First-principles data

S3Sb4Se3 (space group P2/m) / r2SCAN+D3(BJ) / calculated minimum direct band gap 0.323 eV [observed: S3Sb4Se3 (alloy, Pnma): band gap = 1.33 eV (nanostructure, optical absorption)]
(1 1 0)-oriented zincblende indium phosphide surface (space group F-43m), t_film = 12.5 Å / DFT (PBE) / calculated minimum direct band gap 1.308 eV [observed: bulk InP (zincblende, F-43m): band gap = 1.34 eV (300 K, direct)]